Computed values

formula  space group  system  functional  remark  result  measured
GeSc₂Se₂Te₂  Imm2, #44  -2.4% uniaxial deformation along [001]  PBE  -  reciprocal of the direction-averaged inverse hole effective mass 0.268 m_0; strain energy Es 5.148 meV per atom; applied uniaxial stress (σ > 0 for tension) -2.771 GPa  -
InAlN₂  P3m1, #156  sheared by +3.6% between the [1-100] and [0001] axes  PBE  -  avg. NN distance rNN 1.984 Å; minimum first-shell coordination distance d_min of Al 1.880 Å; longest Al bond length in the first coordination shell 2.016 Å  -
Ti4TaNb2Al9  Pmmm  -  LDA  -  lattice constant a 5.553 Å; b-axis length 5.556 Å; lattice constant c 8.077 Å; mass per unit volume 5.338 g/cm³; avg. NN distance rNN 2.774 Å; minimum first-shell coordination distance d_min of Ti 2.777 Å  -
HfFe₂  Fd-3m, #227  -  LDA  -  N(E) within ~0.2 eV of EF 1.298 states/eV per atom; spin polarisation in the vicinity of the Fermi level -8.72 %; highest spin magnetic moment among all atomic sites 1.419 Bohr magnetons  -
Pb₃SSe₂  P-3m1, #164  -  PBEsol  -  lowest q = 0 optical phonon frequency ν_opt (minus sign if imaginary) 46.42 cm^-1  -
RbBe₂BO₃F₂  R32, #155  same cell size and shape as KBe₂BO₃F₂  PBEsol  without LO-TO splitting  maximum zone-center phonon frequency (no LO-TO splitting) 1303 cm^-1  -
Sc₂GeSi  Amm2, #38  +1% (001) biaxial strain  PBEsol  -  lattice constant a 3.724 Å; b-axis length 4.004 Å; lattice constant c 9.883 Å; mass per unit volume 4.296 g/cm³; avg. NN distance rNN 2.628 Å; minimum first-shell coordination distance d_min of Sc 2.727 Å  -
HfZn₃  Pm-3m, #221  -  PBEsol  -  mass per unit volume 9.913 g/cm³; avg. NN distance rNN 2.810 Å; lattice constant a 3.974 Å; average distance from the Hf site to its 12 nearest neighbors 2.810 Å  -
CdSc2Te4  I-4  -1.5% uniaxial strain along [001]  r²SCAN  -  reciprocal of the direction-averaged inverse hole effective mass 2.447 m_0; strain energy Es 0.362 meV per atom; applied uniaxial stress (σ > 0 for tension) -0.181 GPa  -
rutile titania  P4₂/mnm, #136  +3% axial strain along [001] at fixed cross-section  HSE06  -  computed band gap Eg 3.30 eV  unstrained TiO2 (rutile, P42/mnm): band gap 3.0 eV
Ti₂WCN₂  Imm2, #44  -  PBE  -  N(E) within ~0.2 eV of EF 0.407 states/eV per atom  -
YNdO3  P3m1  at 2 GPa  PBE  doubtful: the run may have ended in a false, metastable or unconverged electronic or spin state  highest spin magnetic moment among all atomic sites 2.796 Bohr magnetons  -
rhombohedral Sb  R-3m  +0.5% biaxial strain in the (0001) plane  PET-MAD-S 1.6 (machine-learned potential)  -  strain energy Es 0.361 meV per atom; average in-plane stress (σxx + σyy)/2 (tensile > 0) 0.377 GPa  -
AuIn  R-3m, #166  -  PBE+D3(BJ)  -  volume per atom 22.0 Å³/atom  -
Co3Sn2S2  R-3m  -1% biaxial strain in the (0001) plane  PBEsol  -  highest spin magnetic moment among all atomic sites 0.343 Bohr magnetons  Co3Sn2S2 (R-3m): ordered moment 0.28 μB (for Co, roughly, at 8 K, by neutron diffraction, on co-aligned single crystals)
YLuSi₂O₇  C2, #5  +2.25% uniaxial deformation along [010]  MACE-MPA-0 (machine-learned potential)  -  volume per atom 13.2 Å³/atom  -
Mg₂SSe  P-4m2, #115  -  PBEsol  -  volume per atom 24.3 Å³/atom  -
Hf₂S₂TeSe  P3m1, #156  -  HSE06  -  computed band gap Eg 0.00 eV  -
Al4PAs2Sb  Pmm2  -  PET-MAD-S 1.6 (machine-learned potential)  without LO-TO splitting  maximum zone-center phonon frequency (no LO-TO splitting) 408 cm^-1  -
layered lithium niobite  -  -3.6% uniaxial deformation along [0001]  LDA  -  computed band gap Eg 1.59 eV  -
body-centered tetragonal zinc(II) oxide  -  +3% equibiaxial strain in (001), other strain components zero  r²SCAN  -  computed band gap Eg 1.10 eV  unstrained ZnO (P63mc): band gap 3.37 eV (powder, 10 K, photoluminescence)
Al₃B₅N₈  Imm2, #44  -  vdW-DF-C09  doubtful  reciprocal of the direction-averaged inverse hole effective mass 1.143 m_0  -
HfTi3O8  C2/m  +1.5% uniaxial strain along [001], other dimensions held  r²SCAN  doubtful  average electron effective mass 1.00 m_0  -
D022 vanadium trialuminide  -  -  PET-MAD-S 1.6 (machine-learned potential)  -  volume per atom 14.4 Å³/atom  -